We ran HSEsol on YScAlN<sub>3</sub> (yttrium scandium aluminum nitride) (P3m1) and found that its computed bandgap energy is 1.25 eV.
We ran DFT-PBEsol on VNbCN (P3m1) and found that its ρ is 7.153 g/cc, its mean nearest-neighbor separation is 2.126 angstrom, its a is 2.884 angstrom, its lattice parameter c is 5.474 angstrom and its mean distance d<sub>avg</sub> of the 6 nearest atoms from the V site is 2.103 angstrom.
We ran DFT-PBEsol on ordered In<sub>0.5</sub>Al<sub>0.5</sub>P (P3m1) (remark: without LO-TO splitting) and found that its ω<sub>max</sub>(Γ) is 410 1/cm.
We ran HSE06@PBE on Al<sub>2</sub>MgO<sub>4</sub> spinel (Fd-3m) (3 GPa) and found that its computed bandgap energy is 7.22 eV.
When zincblende ZnS is calculated with WC, the computed bandgap energy is 2.06 eV. Experiment gives it a band gap of 3.54 eV (zincblende, 300 K, direct).
When fluorite CaF<sub>2</sub> (16 GPa) is calculated with DFT-PBE, the volume per atom is 12.1 Å³/atom. As measured, CaF2 (Fm-3m) at ambient pressure has a volume of 13.59 Å³/atom (diffraction).
When LaLuO<sub>3</sub> (lanthanum lutetium oxide) (P-6m2) is calculated with DFT-r2SCAN, the computed bandgap energy is 2.25 eV. Experiment gives LaLuO3 (perovskite, Pnma) an optical gap of 5.6 eV.
When 3C-GaP is calculated with HSE06@PBE, the computed bandgap energy is 2.22 eV. Experiment gives it a band gap of 2.27 eV (zincblende, 300 K).
We ran DFT-PBEsol on intermetallic AuAlGa (F-43m) (1/1 superlattice) and found that its volume per atom is 18.2 Å³/atom.
When ScTiRu2 (P4/mmm) is calculated with PET-OMAD-S (machine-learned potential), the transverse acoustic velocity v<sub>T</sub> in polycrystalline form is 2.960 km s⁻¹ and the θ<sub>D</sub> from elastic constants is 401.2 K.
We ran PET-MAD-S 1.6 (machine-learned potential) on tetragonal BaO2 (I4/mmm) (+4.5% shear strain between [110] and [001]) and found that its energy difference ΔE with respect to the unstrained lattice is 3.366 meV per atom and its shear stress is 1.482 GPa.
We ran DFT-PBE on B1 CaSe and found that its volume per atom is 26.5 Å³/atom.